r2SCAN run on Mn4Ni5Sb4 (space group P-43m) finished: net spin moment = 1.30 μB per atom
r²SCAN+rVV10 run on AgAuBr2 (space group C2/m) finished: crystal density = 7.14 g/cm^3, energy above the convex hull of competing phases = 60 meV atom⁻¹, E_coh = 2.72 eV per atom
r2SCAN run on Zr3Ni2PdAl3 (space group P-62m) finished: average volume per atom = 16.5 Å³/atom
r2SCAN run on YCo4Ni (space group P6/mmm) finished: crystal density = 7.75 g/cm^3, DOS at the Fermi level = 0.793 per eV per atom
HSE06 run on Li3NbS4 (space group I-42m) finished: calculated band gap Eg = 3.40 eV
r2SCAN run on Mn4CoGa (space group Pmn21) finished: net spin moment = 0.00 μB per atom
r2SCAN run on Li2ZnSiS4 (space group Pc) finished: high-frequency dielectric constant ε∞ (r2SCAN) = 4.38
PBE run on AlSbO4 (space group I41md) finished: crystal density = 5.55 g/cm^3, energy above the convex hull of competing phases = -98 meV atom⁻¹, E_coh = 5.13 eV per atom
r²SCAN+rVV10 run on RbNiO2 (space group C2/m) (remark: the magnetic order is undecided) finished: net spin moment = 0.25 μB per atom
PBEsol run on Hf4Ni5Sn4 (space group R3m) finished: crystal density = 10.92 g/cm^3, DOS at the Fermi level = 0.31 per eV per atom
r²SCAN+rVV10 run on dilead trioxide (Pb2O3) (space group Pmn21) finished: average volume per atom = 16.9 Å³/atom; vs measured: Pb2O3 (P21/c): volume = 15.28 Å³/atom (diffraction)
r2SCAN run on TmMn4Ge2 (space group P42/mnm) finished: E_form = -0.44 eV per atom